[r²SCAN] La3SbBiAs (space group C2/c, #15), at a pressure of 1 GPa: near-Fermi-level density of states (DOS, window half-width ≈ 0.4 eV) = 0.126 states/eV per atom
[r²SCAN] Mg5S2SeTe2 (space group R3m, #160): atomic volume = 27.5 A^3/atom
[HSE06] PbGeSi4 (space group Cm, #8): theoretical energy band gap = 0.48 eV
[PET-OMat-S (machine-learned potential)] TiAg2 (space group P6/mmm): atomic volume = 17.2 A^3/atom
[r2SCAN+D3(BJ)] C6H4ClNO2 (space group P1, #1) (remark: without LO-TO splitting): highest phonon wavenumber at q = 0 (without LO–TO splitting) = 3221 cm⁻¹
[LDA] TiHfB2 (space group Amm2, #38): near-Fermi-level density of states (DOS, window half-width ≈ 0.2 eV) = 0.596 states/eV per atom, mean Fermi velocity ⟨vF⟩ = 3.540 10⁵ m/s
[PBEsol] La2AuCu (space group P4/mmm, #123): K0 = 64 GPa
[r²SCAN] ScGe (space group Cmcm, #63): unit cell dimension a = 4.008 Å, lattice parameter b = 10.09 Å, c lattice constant = 3.770 Å, crystal density = 5.124 g/cc, ⟨dNN⟩ = 2.687 Å, smallest first-neighbour distance of scandium = 2.761 Å [experiment: a = 4.007, b = 10.06, c = 3.762 Å (powder, diffraction, on the paper's own axes)]